Compound	Space group	Case	Functional	Remark	Atomic volume [Å3/atom]	measured
tetragonal PbTiO3	-	under uniaxial strain of +0.75% in the [110] direction	PET-OMat-S+D3(BJ) (machine-learned potential)	doubtful: it relaxed to a cell whose proportions differ from the given one's by over 8%	12.8	unstrained PbTiO3 (P4mm): volume = 12.67 Å³/atom (158 K, diffraction)
rhombohedral double perovskite Ba2BiTaO6	-	-	PBEsol	-	15.7	-
InGaSb2	P3m1	-3% biaxial strain in the (10-10) plane	PET-MAD-S 1.6 (machine-learned potential)	-	30.7	-
cubic perovskite KZnF3	Pm-3m	-1.6% uniaxial strain along [001]	PBE	-	14.0	unstrained KZnF3 (Pm-3m): volume = 13.29 Å³/atom (diffraction)
Cd3SeTe2	Imm2	+1.5% biaxial strain in the (010) plane	PBEsol	-	32.3	-
TaCo6Ge6	P6/mmm	under uniaxial strain of -1% in the [1-100] direction	MACE-MPA-0 (machine-learned potential)	-	13.0	-
Hf3SnO8	P-4m2	12 GPa	PET-OMat-S (machine-learned potential)	-	10.8	-
ZrMg2	Fd-3m	-	PBEsol	-	21.5	-
Pb5CdSe6	C2/m	-	GFN1-xTB (tight binding)	-	26.1	-
SnSiO4	P2	under uniaxial strain of -3% in the [010] direction	PET-OMAD-S+D3(BJ) (machine-learned potential)	-	13.1	-
TiNiGe2Si2	C2	-	PET-OMat-S (machine-learned potential)	-	14.7	-
rocksalt TiC	Fm-3m	-	rSCAN	-	10.1	volume = 10.13 Å³/atom (diffraction)
Cu2InGaO4	C2/m	under uniaxial strain of +1% in the [001] direction	PBEsol	-	12.4	-
Au3In3N2P2	P4mm	-	PET-MAD-S 1.6 (machine-learned potential)	-	19.3	-
In2GaAlN4	P3m1	-	PBE	-	13.6	-
HfZr2TiSi4	Pm	-	PBE	-	16.9	-